First-principles data

According to r2SCAN meta-GGA, a Ca₄YIn₅(110) slab (P4/mmm, No. 123) (8.0 Å film) has a calculated band gap of 0.0 eV.

At the r2SCAN+D3(BJ) level, Hf₆P₃SeS₅ (Cm, No. 8) shows a calculated band gap of 0.0 eV.

According to HSE06 hybrid DFT, a Na₃Sr₃Sb₂Bi(101̄0) slab (P6̄2m, No. 189) (7.1 Å film) has a calculated band gap of 0.7 eV.

At the DFT-LDA level, MgPd₄Sn₂ (R3̄m, No. 166) shows a calculated band gap of 0.0 eV.

According to DFT (PBEsol), barium cuprate (BaCuO₂) (P2₁/m, No. 11) has a calculated band gap of 0.0 eV.

At the r2SCAN+SOC level, Nb₅Ge (Cmmm, No. 65) shows a calculated band gap of 0.0 eV.

In experiments on bulk Si (4-layer polytype, P63/mmc), the band gap is 1.2 eV (optical transmission). According to HSE06 hybrid DFT, the (10-11) surface of hexagonal diamond Si (P63/mmc) (7.3 Å film, hydrogen-capped) has a calculated band gap of 1.7 eV.

According to DFT (PBEsol), the (001) surface of Hf2Ta2C3 (C2/m) (10.6 Å film) has a calculated band gap of 0.0 eV.

According to HSE06 hybrid DFT, a (001) film of ZrIr2Si (about 10 Å thick (on the ordered crystal's own axes), with Co for the outermost Ir) has a calculated band gap of 0.0 eV.

According to HSE06 hybrid DFT, a (100)-oriented film of PdAuAg (about 9 Å thick (on the ordered crystal's own axes), with Cd for the outermost Ag) has a calculated band gap of 0.0 eV.

At the SG4 level, a Hf₂CuGe₂(010) slab (C2/m, No. 12) (7.6 Å film) shows a calculated band gap of 0.0 eV.

According to HSE06 hybrid DFT, Ti₂VS₃ (P6₃22, No. 182) has a calculated band gap of 0.0 eV.

At the HSE06 hybrid DFT level, MgNiO₃ (R3̄, No. 148) shows a calculated band gap of 3.1 eV.

According to HSE06+D3(BJ), an atomically thin sheet of Bi₃S₄ (R3̄m, No. 166) (2 layers) has a calculated band gap of 0.0 eV.

According to GAM, a Zr₄TiZn(101) slab (P4/mmm, No. 123) (12.0 Å film) has a calculated band gap of 0.0 eV.

At the r2SCAN meta-GGA level, Mg₅Zr₄ (I4/mmm, No. 139) shows a calculated band gap of 0.0 eV.